DFT results

Mg2HgSn in Fm-3m | r²SCAN+D3(BJ) | formation energy from the elements: -0.17 eV atom⁻¹
ScAg2Ga in P4/mmm | HSE06 | formation energy from the elements: -0.19 eV atom⁻¹
Al2B6N5P3 in P3m1 | HLE17 | direction-averaged hole mass mh (harmonic mean): 0.418 m0
Ag2HfBr4Cl2 in C2/m | HSE06+D3 | avg. distance from Cl to its 3 NNs: 2.740 Å | avg. distance from Br to its 3 NNs: 2.778 Å
molybdenum phosphide in P-6m2, no. 187, (0001) plane strained biaxially by +0.5% | r2SCAN | strain along the (0001) plane normal: -0.288 %
Sc9Hf2Zr in Immm, no. 71 | PBEsol | DOS within ~0.4 eV of EF: 1.476 states/eV per atom | VRH shear modulus G: 32.17 GPa | Young's modulus (Voigt–Reuss–Hill average): 83.07 GPa | highest Γ-point phonon frequency of the simulation cell: 208.1 cm-1 | energy relative to the composition-weighted average of Sc3Zr and Sc3Hf in their I4/mmm forms: 0.064 meV atom⁻¹ | Poisson's ratio νH in the Hill approximation: 0.291
Rb2PtSe2 in Immm | PET-OMat-S (machine-learned potential) (remark: without LO-TO splitting) | highest-frequency Γ mode without LO–TO splitting: 203 cm-1
BeHgMg2Se4 in R3m, no. 160 | PBEsol | formation energy from the elements: -0.78 eV atom⁻¹
MoRu3 in Pmmn | PET-OMAD-S (machine-learned potential) | ΔE relative to P63/mmc: 22.33 meV atom⁻¹
WSi in P4/nmm, +2% uniaxial strain along [100], other dimensions held | r2SCAN (remark: without LO-TO splitting) | highest-frequency Γ mode without LO–TO splitting: 378 cm-1
KNaCdSe2 in I-4m2, no. 119 | PBEsol | conduction-band effective mass: 0.16 m0
RbLuRuH6 in F-43m, no. 216 | r²SCAN+D3(BJ)-ATM (remark: without LO-TO splitting) | highest-frequency Γ mode without LO–TO splitting: 1805 cm-1
MgHfCu2Ga2 in P-3m1, no. 164 | LDA+SOC | DOS within ~0.2 eV of EF: 0.283 states/eV per atom
CsRbSrS2O8 in R3m, no. 160 | PBEsol | theoretical bandgap: 5.70 eV
trinickel aluminide in Fm-3m, no. 225 | r2SCAN | average volume per atom: 11.0 Å³/atom
AsSeCl in P3m1, no. 156, (0001) plane strained biaxially by +1.5% | vdW-DF-C09 | average volume per atom: 23.5 Å³/atom
strontium orthosilicate in P21/m, no. 11 | HSE06 | conduction-band effective mass: 0.45 m0
Ba3Sr3As2PBr3 in Cm, no. 8 | PET-MAD-S 1.6 (machine-learned potential) | formation energy from the elements: -1.93 eV atom⁻¹
ordered LaI2.5Br0.5 in Amm2, no. 38 | HSE06+D3(BJ) | conduction-band effective mass: 0.93 m0
TaCr2Mn in F-43m, +2.4% biaxial strain in the (111) plane, other dimensions held | r2SCAN | lowest Γ-point phonon frequency excluding acoustic modes (imaginary reported as negative): 202.5 cm-1
TiGeO4 in I-4m2, no. 119 | PBEsol (remark: without LO-TO splitting) | highest-frequency Γ mode without LO–TO splitting: 743 cm-1
Ga2SeS in R3m | PBEsol | VRH shear modulus G: 25.35 GPa | Young's modulus (Voigt–Reuss–Hill average): 64.45 GPa | elastic stiffness coefficient c11: 95.62 GPa | elastic stiffness coefficient c12: 37.43 GPa | elastic stiffness coefficient c13: 20.84 GPa | elastic stiffness coefficient c33: 78.93 GPa
BaCaIrAgN in Imma, no. 74, +1% equibiaxial strain in (001), other strain components zero | PBEsol | lowest Γ-point phonon frequency excluding acoustic modes (imaginary reported as negative): 16.75 cm-1
LiO8 in Cm, no. 8, under 1.5 GPa pressure | r2SCAN | DOS within ~0.2 eV of EF: 0.268 states/eV per atom
SrAg2Al3 in P6/mmm, on the lattice of SrPd2Al3 | SG4 (remark: without LO-TO splitting) | highest-frequency Γ mode without LO–TO splitting: 382 cm-1
YScIn2N4 in Pmm2, no. 25, -1% axial strain in the [001] direction | GW (G0W0 from HSE06) | theoretical smallest valence-to-conduction band gap at the same k-point: 2.757 eV
BaCaZn2Ag2 in P-3m1, no. 164 | HSE06 | DOS within ~0.2 eV of EF: 0.527 states/eV per atom
Sb4AlNAs4 in I-4, no. 82, +1% axial strain in the [110] direction | r2SCAN | DOS within ~0.2 eV of EF: 0.071 states/eV per atom | E_strain: 0.290 meV atom⁻¹ | σ_uniaxial (tensile > 0): 0.380 GPa
TaRuCo in P63/mmc, no. 194, +1.5% axial strain in the [0001] direction | LDA | DOS within ~0.2 eV of EF: 0.668 states/eV per atom | E_strain: 3.611 meV atom⁻¹ | σ_uniaxial (tensile > 0): 5.837 GPa
Sr5CaAg4Zn2 in C2/m, no. 12, under 8 GPa pressure | LDA | DOS within ~0.4 eV of EF: 0.678 states/eV per atom
WCu4Al in Cmmm, no. 65 | HISS+SOC | theoretical bandgap: 0.00 eV
1T-TaTe2 in P-3m1 | LDA | average volume per atom: 25.5 Å³/atom [experiment: TaTe2 (C2/m): volume 26.32 Å³/atom (diffraction)]